scheelite-type zirconium silicate
functional: BLYP
calculated Eg^dir: 4.080 eV

rhombohedral Cd1 Hg1 S2 (R3m)
functional: HSE03
calculated Eg^dir: 0.964 eV

zinc-blende aluminum arsenide, (111) biaxial strain, ε = -1%
functional: MS2
calculated Eg^dir: 2.788 eV
experiment: unstrained AlAs (cubic, F-43m): smallest direct gap 2.95 eV

antifluorite beryllium carbide, (001) biaxial strain, ε = +0.8%
functional: GW (G0W0@PBE)
calculated Eg^dir: 5.118 eV

wurtzite aluminum nitride (P63mc), (0001) biaxial strain, ε = -1%
functional: LDA (VWN)
calculated Eg^dir: 4.398 eV
experiment: unstrained AlN (P63mc): band gap 5.9 eV

cubic boron arsenide, (110) in-plane biaxial strain of +2.4%, no out-of-plane cell relaxation
functional: AM05
calculated Eg^dir: 2.846 eV
experiment: unstrained BAs (zinc blende, F-43m): smallest direct gap 4.12 eV (300 K, spectroscopic ellipsometry)

Mg3Sb2 (P-3m1), at 2 GPa
functional: PBEsol
remark: doubtful: the gap is so narrow that the bands may be crossed or inverted
calculated Eg^dir: 1.175 eV

tetragonal Al2 P1 Sb1 (P-4m2), -0.75% strain applied along the [001] axis
functional: PBEsol
calculated Eg^dir: 0.544 eV

rhombohedral barium titanate, +1.5% strain applied along the [0001] axis
functional: GW (G0W0@PBE)
calculated Eg^dir: 4.232 eV
experiment: unstrained BaTiO3 (tetragonal, P4mm): smallest direct gap 3.13 eV (single crystal, 298 K, from k^2 extrapolation, optical absorption edge)

rock-salt BaS (Fm-3m)
functional: optB88-vdW
calculated Eg^dir: 2.271 eV
experiment: smallest direct gap 3.94 eV (NaCl type, single crystal, 2 K, direct gap at X point)

cubic zinc sulfide, (001) biaxial strain, ε = +1.5%
functional: HSE06
calculated Eg^dir: 3.361 eV
experiment: unstrained ZnS (zincblende, F-43m): band gap 3.7 eV (300 K)

rock-salt barium selenide (Fm-3m), (001) in-plane biaxial strain of +2%, no out-of-plane cell relaxation
functional: PBE+SOC
calculated Eg^dir: 1.982 eV
experiment: unstrained BaSe (NaCl type, Fm-3m): smallest direct gap 3.66 eV (single crystal, 2 K, direct gap at X point)

tetragonal C2 Ge1 Si1 (P-4m2)
functional: GW (G0W0@PBE)
calculated Eg^dir: 2.579 eV

cubic Ni1 Si1 Ti1 (F-43m)
functional: HSE06
calculated Eg^dir: 1.796 eV

tetragonal Ge3 Si5 (P-4m2)
functional: HSE06@PBE
calculated Eg^dir: 1.165 eV

orthorhombic CsO (cesium peroxide) (Immm), (001) biaxial strain, ε = +2.4%
functional: HSE06@PBE
calculated Eg^dir: 3.329 eV

cubic NaSbF6 (sodium hexafluoroantimonate) (Fm-3m), at p = 1.5 GPa
functional: LDA
calculated Eg^dir: 4.665 eV

tetragonal Hg1 Na2 O2 (I4/mmm), at p = 5 GPa
functional: rev-vdW-DF2
calculated Eg^dir: 1.604 eV

rock-salt lead sulfide, (111) biaxial strain, ε = +1.5%
functional: WC
calculated Eg^dir: 0.331 eV
experiment: unstrained PbS (rocksalt, Fm-3m): smallest direct gap 0.41 eV (300 K, direct)

SrGaSnH (P3m1), +0.8% biaxial strain in the (0001) plane
functional: HSE06@PBE
calculated Eg^dir: 1.126 eV

tetragonal BPS4 (boron thiophosphate) (I-4)
functional: PBEsol
calculated Eg^dir: 2.276 eV
experiment: BPS4 (alloy, Ibam): band gap 3.3 eV (UV-vis-NIR spectroscopy)

trigonal S1 Te1 Zn2 (P3m1)
functional: PBE0
calculated Eg^dir: 1.747 eV

2H-tin disulfide (P-3m1), (0001) biaxial strain, ε = -3%
functional: HSE06
calculated Eg^dir: 2.680 eV
experiment: unstrained SnS2 (CdI2 type (C6), P-3m1): smallest direct gap 2.88 eV (direct transition, optical absorption)

rhombohedral Al1 As1 B1 N1 (R3m), (10-10) biaxial strain, ε = +2.4%
functional: PBE0
calculated Eg^dir: 1.745 eV

zinc-blende gallium arsenide (F-43m), (111) biaxial strain, ε = -1.5%
functional: r2SCANh
calculated Eg^dir: 1.592 eV
experiment: unstrained GaAs (zincblende, F-43m): band gap 1.43 eV

hexagonal ScN (scandium nitride) (P63mc), lattice parameters set to GaN values
functional: PBE0
calculated Eg^dir: 5.106 eV
experiment: unstrained ScN (rock-salt, Fm-3m): smallest direct gap 2.1 eV

LiBSnO4 (I-4)
functional: HSE06@PBE
calculated Eg^dir: 4.794 eV

β-cristobalite silica (I-42d), (110) in-plane biaxial strain of -4.5%, no out-of-plane cell relaxation
functional: r²SCAN
calculated Eg^dir: 6.890 eV
experiment: unstrained SiO2 (P42/mnm): optical gap 8.75 eV (single crystal, 290 K, optical absorption threshold)

trigonal B2 Ga1 N2 P1 (P3m1), lattice parameters set to AlB2N2P values
functional: r²SCAN
calculated Eg^dir: 1.531 eV

zinc-blende InP (F-43m)
functional: HSE03
calculated Eg^dir: 1.283 eV
experiment: band gap 1.35 eV (sphalerite, at Γ)

rhombohedral Mg1 O2 Zn1 (R3m)
functional: HSE06@PBE
calculated Eg^dir: 3.466 eV
experiment: Mg1 O2 Zn1 (alloy, P63mc): band gap 4.5 eV (film)

rhombohedral C2 Si1 Ti1 (R3m), (0001) in-plane biaxial strain of +1.5%, no out-of-plane cell relaxation
functional: GW (G0W0@PBE)
calculated Eg^dir: 1.964 eV